According to HSE06, rhombohedral GaAl3BP5 [R3m, #160] (-1% (0001) biaxial strain) has a computed E_g of 1.8 eV.
At the HSE06 level, monoclinic BaCaNi [P2_1/m, #11] (+1% uniaxial deformation along [100]) shows a computed E_g of 0.0 eV.
At the HSE06 level, thortveitite-type Sc2Ge2O7 [C2/m] (+1.5% biaxial strain in the (100) plane) shows a computed E_g of 6.2 eV.
According to LDA, Cd3Zn3SeTe5 [P3m1] (remark: doubtful: the gap is so narrow that the bands may be crossed or inverted) has a computed E_g of 0.1 eV.
According to GW (G₀W₀@HSE06), monoclinic HgSc2Se2Te2 [C2, #5] (using the HgGa2Se2Te2 cell parameters) has a computed E_g of 2.2 eV.
At the GW (G₀W₀@PBE) level, monoclinic NaLa2CsTe4 [P2/m, #10] (using the NaLa2TlTe4 cell parameters) shows a computed E_g of 2.1 eV.
According to HSE12, rhombohedral InGa4P2As3 [R3m, #160] has a computed E_g of 1.7 eV.
According to HSE06, ZrZn2Ge [I4/mmm] has a computed E_g of 0.0 eV.
At the HSE06 level, InAl3P4 [Amm2] shows a computed E_g of 2.1 eV.
At the HSE06 level, monoclinic Cd3ZnO4 [Pm, #6] (+3.6% [001]/[010] shear strain) shows a computed E_g of 1.1 eV. Experiment gives unstrained Cd3ZnO4 (alloy, Fm-3m) an optical gap of 2.8 eV.
At the LDA level, cubic MgZn3Te4 [P-43m, #215] (+1.5% (110) biaxial strain) shows a computed E_g of 1.2 eV. Measurements on unstrained MgZn3Te4 (alloy, F-43m) find a band gap of 2.4 eV (UV-vis-NIR transmittance).
At the HSE06 level, MoTa2W3 [Amm2] shows a computed E_g of 0.0 eV.
According to r2SCANh, monoclinic Zn3SSeTe [Cm, #8] has a computed E_g of 2.2 eV.
At the PBEsol level, Heusler MnCo2Si (+4.5% biaxial strain parallel to (110), zero out-of-plane strain) shows a computed E_g of 0.0 eV. As measured, unstrained MnCo2Si (full-Heusler, Fm-3m) has a band gap of 0 eV (metallic, no gap).
According to HSE06+D3(BJ), trigonal Zr2SSeTe2 [P3m1, #156] (ε = +1.6% along [11-20], all other strain components zero) has a computed E_g of 0.0 eV.
According to HSE06, orthorhombic YZn2AlSi [Imm2, #44] has a computed E_g of 0.0 eV.
At the HSE06 level, tetragonal cadmium sulfate [I-4, #82] shows a computed E_g of 5.5 eV.
According to HISS, ZrPd2Ag [I4/mmm] has a computed E_g of 0.0 eV.
At the r2SCAN0 level, alpha-zinc pyrovanadate (-1.5% uniaxial deformation along [001]) shows a computed E_g of 5.3 eV.
According to HSE06, tetragonal Ag5Cu3 [P4/mmm, #123] (ε = +1.5% along [110], all other strain components zero) has a computed E_g of 0.0 eV.
According to HSEsol, rhombohedral PdIn [R-3m, #166] has a computed E_g of 0.0 eV. Measurements on PdIn (B2, Pm-3m) find a band gap of 0 eV (a metal, no gap).
At the TPSSh level, tetragonal AlBAs2 [P-4m2, #115] (+1.6% uniaxial deformation along [001]) shows a computed E_g of 1.2 eV.
According to vdW-DF-cx, cubic Mg3HgS4 [P-43m, #215] (+3% (110) biaxial strain) has a computed E_g of 1.8 eV.
According to PBEsol, LuY4 [I4/m] has a computed E_g of 0.0 eV.
According to LDA, tetragonal Mo2RuAl [P4mm, #99] has a computed E_g of 0.0 eV.
According to HSE06, tetragonal AgCu2PSe4 [I-42m, #121] has a computed E_g of 1.2 eV.
At the HSE06 level, trigonal VHfS3Se [P3m1, #156] (remark: doubtful) shows a computed E_g of 0.5 eV.
According to HSE06, tetragonal MgYCu2 [P4/mmm, #123] has a computed E_g of 0.0 eV.
At the r2SCAN+SOC level, triclinic NbMo4 [P-1, #2] shows a computed E_g of 0.0 eV.
According to HSE06, tetragonal Rh3Zn [P4/mmm, #123] (using the Cu3Zn cell parameters) has a computed E_g of 0.0 eV.
According to rev-vdW-DF2, monoclinic La2Lu2S4TeSe [C2, #5] has a computed E_g of 1.8 eV.
According to PBEsol, CaCu5-type SrPt5 (+2.4% (10-10) biaxial strain) has a computed E_g of 0.0 eV.